Formula; Space group; System; Theory; Remark; Result; measured
2H-WSe2; P63/mmc; +2% biaxial strain in the (0001) plane, other dimensions held; DFT-LDA; without LO-TO splitting; highest zone-center phonon 304 cm-1; unstrained WSe2 (P63/mmc): highest zone-centre phonon 310 cm⁻¹ (resonant Raman scattering)
Ge3N4; I-43d; under biaxial strain of -0.75% in the (110) plane; GGA-PBE; doubtful; hole mass (harmonic mean over directions) 1.540 m_e; -
Pd3PtSe4S4; P-1; -; GGA-PBEsol; -; computed band gap 0.00 eV; -
GeZnO2; Pmc21; -; GGA-PBEsol; -; "density 4.660 g/cm³; mean distance to the nearest neighbour 1.889 Å; lattice constant a 3.194 Å; lattice constant c 5.059 Å; mean distance from the Ge site to its 4 nearest neighbours 2.282 Å"; -
Li2MnF5; C2/c; -; PBE+U; -; formation energy -3.02 eV/atom; -
rhombohedral BaTiO3; -; under biaxial strain of -2.4% in the (0001) plane; GGA-PBE; doubtful; hole mass (harmonic mean over directions) 1.369 m_e; -
Ti4Co5Ni; P4/mmm; -; r2SCAN meta-GGA; -; "density of states within about 0.2 eV of the Fermi level 0.727 states/eV per atom; spin polarisation near the Fermi level -3.58 %; largest spin moment on one atom 1.615 μB"; -
DyCr5Fe2Cu5; Imm2; -; GGA-PBE; -; formation energy 0.17 eV/atom; -
GeSi4C4Sn; Imm2; under biaxial strain of +2% in the (001) plane, other dimensions fixed; MACE-MPA-0 (machine-learned potential); -; "energy relative to the unstrained cell 9.651 meV/atom; mean in-plane stress, positive in tension 5.574 GPa"; -
HgCaSTe; P4/mmm; P = 1.5 GPa; GGA-PBE; -; "lattice constant a 4.078 Å; lattice constant c 6.395 Å; density 6.250 g/cm³; mean distance to the nearest neighbour 2.884 Å; mean distance from the Ca site to its 6 nearest neighbours 2.988 Å"; -
FeCoPtPd; Pmmm; -; DFT-LDA; doubtful: it includes the strain energy of another functional's geometry; formation energy -0.05 eV/atom; -
LaLuAl2O6; P-3m1; -; SevenNet-0 (machine-learned potential); -; bulk modulus 161 GPa; -
BaSnO2S; P4/mmm; at 4 GPa; GGA-PBEsol; -; volume 17.2 Å³/atom; -
NbSe2; -; sheet, +1% biaxial strain in its plane; PET-MAD-S 1.6 (machine-learned potential); -; "energy relative to the unstrained cell 2.065 meV/atom; mean in-plane stress, positive in tension 0.926 N/m"; -
GeSi7C8; P3m1; -; GFN1-xTB (tight binding); -; volume 11.4 Å³/atom; -
BaPbTiSnO6; Ama2; -; SevenNet-l3i5 (machine-learned potential); -; "transverse speed of sound in a polycrystal 2.204 km/s; elastic Debye temperature 290.8 K"; -